First-principles data

- TaPO5 (P4/nmm): PET-OMAD-S (machine-learned potential) volume per atom 11.9 Å^3/atom; vs expt.: TaPO5 (P21/c): volume 14.08 Å³/atom (diffraction)